First-principles data

GGA-PBEsol run on B2 LuAu [Pm3̄m, No. 221], +1.5% isotropic strain within the (001) plane finished: phonon-limited in-plane resistivity ρab at 300 K = 19.26 μΩ-cm, phonon resistivity ρph parallel to c at T = 300 K = 19.81 μΩ-cm, λ = 0.467, electronic mean free path at T = 300 K = 6.130 nm
r²SCAN run on vacancy-ordered double perovskite Cs₂HfI₆ finished: volume per atom = 45.6 Å³/atom; vs observed: volume = 43.46 Å³/atom (diffraction)
GW (G0W0 from PBE) run on zinc blende BeS, at a pressure of 3 GPa finished: calculated VBM–CBM gap = 4.36 eV; vs observed: BeS (F-43m) at ambient pressure: band gap = 5.5 eV
GGA-PBEsol run on NbP [P6̄m2, No. 187] finished: density of states N(E) averaged over approximately EF ± 0.2 eV = 0.250 states/eV per atom, mean carrier speed at the Fermi energy = 3.210 10⁵ m/s, GH = 120.5 GPa, Hill-averaged Young's modulus = 301.1 GPa, second-order elastic constant C11 = 280.3 GPa, second-order elastic constant C12 = 121.0 GPa